First-principles data

compound & symmetry & case & theory & remark & result & measured \\
\hline
La3In2Ga & P-3m1 & +0.8% (11-20) biaxial strain & MACE-MPA-0 (machine-learned potential) & - & energy relative to the unstrained cell 0.968 meV/atom; mean in-plane stress, positive in tension 0.639 GPa & - \\
ZnPbTe2 & P4/mmm & - & SG4 & - & elastic constant C13 16.93 GPa; elastic constant C33 118.2 GPa; elastic constant C44 12.93 GPa; Poisson's ratio (Hill average) 0.312; longitudinal speed of sound in a polycrystal 3.205 km/s; transverse speed of sound in a polycrystal 1.677 km/s & - \\
LaMnGe & P4/nmm & +2% uniaxial strain along [001], other dimensions held & LDA & - & density of states within about 0.2 eV of the Fermi level 1.058 states/eV per atom; spin polarisation near the Fermi level -56.39 %; largest spin moment on one atom 1.590 μB; magnetocrystalline anisotropy (positive for an easy axis) 0.220 meV/atom; magnetocrystalline anisotropy per volume (positive for an easy axis) 1.753 MJ/m³; orbital moment of the most magnetic element 0.020 μB & unstrained LaMnGe (P4/nmm): ordered moment 2.41 μB (for Mn, 280 K, neutron powder diffraction) \\
RhCo6Pd & P-6m2 & - & optB86b-vdW & doubtful: it includes the strain energy of another functional's geometry & energy of formation 0.03 eV/atom & - \\
C8H20Cu2I2N4S4 & P-1 & P = 2 GPa & rVV10 & - & volume 11.0 Å³/atom & C8H20Cu2I2N4S4 (P-1) at ambient pressure: volume 12.75 Å³/atom (296 K, diffraction) \\
CeAuOS & Cmme & +3.6% shear, axes [010] and [001] & PBEsol & - & spin polarisation near the Fermi level 77.09 %; largest spin moment on one atom 0.717 μB; energy relative to the unstrained cell 0.914 meV/atom; shear stress 0.426 GPa & - \\
In4AlP4Sb & Imm2 & +1.5% biaxial strain in the (001) plane & LAK & - & computed smallest direct gap 0.815 eV & - \\
LiSr2AgO4 & P4/mmm & - & PBEsol & without LO-TO splitting & top optical phonon 584 cm-1 & - \\
GaAlPAs & P3m1 & +3% (0001) biaxial strain & PBEsol & without LO-TO splitting & top optical phonon 387 cm-1 & - \\
ReMo2Se4Te2 & P3m1 & - & rev-vdW-DF2 & - & density of states within about 0.2 eV of the Fermi level 0.438 states/eV per atom; spin polarisation near the Fermi level 10.67 % & - \\
AlIn3Ga4As6Sb2 & Pm & on the lattice of AlIn3Ga4P6Sb2 & HSE06 & - & computed band gap 0.63 eV & - \\
SrPbGe2O6 & Fm-3m & - & PBEsol & - & computed band gap 0.00 eV & - \\
Hg7S2Se2Te3 & R3m & - & PET-OMat-S+D3(BJ) (machine-learned potential) & without LO-TO splitting & top optical phonon 239 cm-1 & - \\
Ca2TeF2 & P-3m1 & -1% biaxial strain in the (11-20) plane & AM05 & - & mean electron mass 0.55 m_e & - \\
Zr3Co2NiSi3 & P3m1 & - & MACE-MPA-0 (machine-learned potential) & - & elastic constant C44 31.76 GPa; Poisson's ratio (Hill average) 0.381; longitudinal speed of sound in a polycrystal 5.532 km/s; transverse speed of sound in a polycrystal 2.425 km/s; elastic Debye temperature 318.5 K & - \\
Ge2TeS3 & C2 & under uniaxial strain of +1% in the [010] direction & TASK & doubtful & hole mass (harmonic mean over directions) 1.538 m_e & - \\
HfTaSi4C6 & Cm & - & PBEsol & - & density of states within about 0.4 eV of the Fermi level 0.271 states/eV per atom & - \\
Pt3Ir2Co5 & P3m1 & +0.75% (0001) biaxial strain & PET-OMat-S (machine-learned potential) & - & volume 13.5 Å³/atom & - \\
BaPtN & P4_2/mmc & - & BEEF-vdW & - & computed band gap 0.00 eV & - \\
MnIn12 & Im-3 & - & PBEsol & - & volume 24.0 Å³/atom & - \\
Co5GaAs & P4/mmm & - & r2SCAN & - & volume 12.1 Å³/atom & - \\
C11H12FAtN4O3 & P1 & - & HSE06+D3 & - & volume 10.2 Å³/atom & - \\
Hf4AuGeC2 & P-6m2 & - & PET-OMat-S (machine-learned potential) & - & energy of formation -0.81 eV/atom & - \\
Pd3Ag2 & P4/mmm & +2% (001) biaxial strain & MVS & doubtful & density of states within about 0.2 eV of the Fermi level 0.800 states/eV per atom & - \\